| Formula | Symmetry | Case | Method | Remark | Result | expt. |
|---|---|---|---|---|---|---|
| TiNbO4 | Cmmm | +3% biaxial strain in the (001) plane | PBEsol | - | V/N 11.4 Å^3/atom | - |
| AuCuSn<sub>8</sub> | C222, No. 21 | - | SevenNet-0 (machine-learned potential) | - | Voigt–Reuss–Hill shear modulus 7.50 GPa; aggregate Young's modulus Y (VRH) 21.40 GPa | - |
| Co<sub>5</sub>Ir<sub>2</sub>Ni | C2/m, No. 12 | - | PBE | doubtful: it includes the strain energy of another functional's geometry | E<sub>form</sub> 0.05 eV/atom | - |
| δ-NTa | Fm-3m, No. 225 | - | r2SCAN | - | V/N 10.7 Å^3/atom | NTa (P6/mmm): volume = 11.31 Å³/atom (diffraction) |
| C<sub>2</sub>SiTi | P-4m2, No. 115 | - | rVV10 | - | effective mass of electrons 0.52 m0 | - |
| CrO<sub>6</sub>W | Cmm2, No. 35 | - | PET-OMAD-S (machine-learned potential) | - | V/N 13.0 Å^3/atom | - |
| AuNa<sub>2</sub>P | Cmcm, No. 63 | [001] axis strained uniaxially by +1% | PET-MAD-S 1.6 (machine-learned potential) | - | wavenumber of the lowest-lying optical phonon at the Brillouin zone centre (negative if imaginary) 55.34 1/cm | - |
| Fe<sub>2</sub>MnNi | P2/m, No. 10 | - | SCAN | - | average DOS within approximately ±0.2 eV of the Fermi level 0.958 states/eV per atom; average band velocity magnitude at E<sub>F</sub> 2.505 10⁵ m/s; degree of spin polarisation around E<sub>F</sub> -32.43 %; highest spin moment of any atom 3.012 μB | - |
| NiSe<sub>2</sub>Zn | R-3m, No. 166 | biaxially strained by -1.6% in the (0001) plane | PBE | - | V/N 17.1 Å^3/atom | - |
| Hf2SSeTe2 | Cm | -2% biaxial strain in the (100) plane | LDA | - | average DOS within approximately ±0.4 eV of the Fermi level 0.242 states/eV per atom | - |
| KFeSSe | Cc | +1.2% biaxial strain in the (001) plane | PBEsol | not the ground state | calculated E<sub>gap</sub> 0.00 eV | - |
| KAlHf2O6 | P4/mmm | - | PBE | - | V/N 13.5 Å^3/atom | - |
| GaInO<sub>3</sub> | R3c, No. 161 | biaxially strained by +3% in the (0001) plane, cell otherwise fixed | PBEsol | - | strain energy 26.70 meV/atom; mean in-plane stress (negative in compression) 12.46 GPa | - |
| Rb2Pd3Se4 | Fddd | +2% uniaxial strain along [010] | PBEsol | - | strain energy 0.891 meV/atom; uniaxial stress (tension positive) 0.541 GPa | - |
| Cs2HfF6 | Fm-3m | at 5 GPa | SevenNet-0 (machine-learned potential) | - | V/N 18.6 Å^3/atom | Cs2HfF6 (P-3m1) at ambient pressure: volume = 19.65 Å³/atom (diffraction) |
| ordered WSe<sub>1.75</sub>Te<sub>0.25</sub> | P3m1, No. 156 | biaxially strained by -3.6% in the (0001) plane, cell otherwise fixed | PBE+D3(BJ) | without LO-TO splitting | maximum zone-center phonon frequency (no LO-TO splitting) 313 1/cm | - |
| ordered CdSe<sub>0.5</sub>Te<sub>0.5</sub> | P4/nmm, No. 129 | starting structure Pmn2_1 | r2SCAN+rVV10 | - | ρ 7.061 g/cm³; mean nearest-neighbour distance 2.820 Å; cell length a 4.155 Å; length of lattice vector c 11.75 Å; shortest Cd nearest-neighbor distance 2.758 Å | - |
| zincblende CdS | F-43m, No. 216 | biaxially strained by +1.5% in the (111) plane, cell otherwise fixed | r2SCAN+D3(BJ)-ATM | - | mean clamped-ion dielectric constant 5.505; long-wavelength refractive index n<sub>∞</sub> averaged over polarisation directions 2.346 | unstrained CdS (hawleyite, F-43m): refractive index = 2.5 (at 589 nm); unstrained CdS (zincblende, F-43m): electronic permittivity = 5.27 |
| Ni | - | pressure: 6 GPa | PBE | - | V/N 10.6 Å^3/atom | Ni (Fm-3m) at ambient pressure: volume = 10.94 Å³/atom (diffraction) |
| Fe<sub>5</sub>MnO<sub>8</sub> | F-43m, No. 216 | - | PBE | - | calculated E<sub>gap</sub> 0.00 eV | - |
| Ba<sub>2</sub>CoO<sub>6</sub>V | P-3m1, No. 164 | - | PBE+U | - | highest spin moment of any atom 0.000 μB | - |
| FeGeTa | Pnma, No. 62 | - | PBE | - | E<sub>form</sub> -0.31 eV/atom | - |
| As<sub>6</sub>Ga<sub>5</sub>In | R3, No. 146 | - | r2SCAN | doubtful: it includes the strain energy of another functional's geometry | E<sub>form</sub> -0.43 eV/atom | - |
| O<sub>6</sub>Pb<sub>2</sub>TiZr | Fm-3m, No. 225 | - | PBE | doubtful | effective mass of electrons 0.77 m0 | - |
| C<sub>3</sub>Ge<sub>3</sub>Si<sub>4</sub>Zr<sub>2</sub> | P3m1, No. 156 | - | PET-OMAD-S (machine-learned potential) | - | V/N 17.4 Å^3/atom | - |
| Al<sub>4</sub>CuRh | P4/mmm, No. 123 | - | PBE | - | ρ 4.517 g/cm³; mean nearest-neighbour distance 2.545 Å; cell length a 4.288 Å; length of lattice vector c 5.487 Å; average Rh-site bond length (10 nearest neighbors) 2.584 Å | - |
| ordered W<sub>0.5</sub>Mo<sub>0.5</sub>O<sub>3</sub> | P4/n, No. 85 | [100] axis strained uniaxially by -2% | PBEsol | - | calculated E<sub>gap</sub> 0.83 eV | - |
| F<sub>9</sub>LiPbV<sub>2</sub> | C2/c, No. 15 | - | r2SCAN | - | highest spin moment of any atom 1.860 μB | - |
| ZnGe3O7 | C2 | - | rigid-ion Morse (force field) | - | wavenumber of the lowest-lying optical phonon at the Brillouin zone centre (negative if imaginary) 26.66 1/cm | - |
| layered LiS<sub>2</sub>V | - | - | SevenNet-l3i5 (machine-learned potential) | - | V/N 15.2 Å^3/atom | volume = 15.19 Å³/atom (diffraction) |
| Mn<sub>3</sub>Rh<sub>3</sub>Sn<sub>2</sub> | P4mm, No. 99 | in the unit cell of Mn<sub>3</sub>Fe<sub>3</sub>Sn<sub>2</sub> | PBEsol | - | mean nearest-neighbour distance 2.609 Å; average Rh-site bond length (12 nearest neighbors) 2.684 Å | - |
| Cr<sub>2</sub>F<sub>8</sub>InLi | I422, No. 97 | - | PBE | - | cell length a 5.294 Å; length of lattice vector c 10.43 Å; ρ 4.291 g/cm³; mean nearest-neighbour distance 2.035 Å; shortest In–X distance (X in the first shell) 2.239 Å; maximum first-shell In–neighbour separation r<sub>max</sub> 2.239 Å | - |